{"formula": "CoZn", "sg": "P-6m2", "case": "+2.25% equibiaxial strain in (0001)", "xc": "DFT (PBEsol)", "remark": "without LO-TO splitting", "highest optical phonon frequency at Γ [cm-1]": 286}
{"formula": "CLYC (cesium lithium yttrium chloride)", "case": "external pressure of 1.5 GPa", "xc": "DFT (PBE)", "remark": "without LO-TO splitting", "highest optical phonon frequency at Γ [cm-1]": 285}
{"formula": "Ni2Pd", "sg": "Immm", "xc": "SevenNet-l3i5 (machine-learned potential)", "remark": "without LO-TO splitting", "highest optical phonon frequency at Γ [cm-1]": 215}
{"formula": "zinc-blende HgSe", "sg": "F-43m", "case": "+2.4% biaxial strain in the (001) plane", "xc": "DFT (PBEsol)", "remark": "doubtful: differences from other cells or methods may come from unequal k-meshes, smearings or other settings; without LO-TO splitting", "highest optical phonon frequency at Γ [cm-1]": 125, "experiment": "unstrained HgSe (F-43m): highest zone-centre phonon = 132 cm⁻¹ (far-infrared reflectivity)"}
{"formula": "MoSe4W", "sg": "P-6m2", "case": "+1.5% biaxial strain parallel to (0001), zero out-of-plane strain", "xc": "PET-OMat-S+D3(BJ) (machine-learned potential)", "remark": "without LO-TO splitting", "highest optical phonon frequency at Γ [cm-1]": 342}
{"formula": "Al4PAs2Sb", "sg": "P3m1", "xc": "r2SCAN meta-GGA", "remark": "without LO-TO splitting", "highest optical phonon frequency at Γ [cm-1]": 437}
{"formula": "B2InN5Sc2", "sg": "Immm", "xc": "PET-MAD-S 1.6 (machine-learned potential)", "remark": "without LO-TO splitting", "highest optical phonon frequency at Γ [cm-1]": 817}
{"formula": "PAsO4", "sg": "Pnma", "case": "-2.4% biaxial strain in the (001) plane", "xc": "MACE-MPA-0+D3(BJ) (machine-learned potential)", "remark": "without LO-TO splitting", "highest optical phonon frequency at Γ [cm-1]": 1122}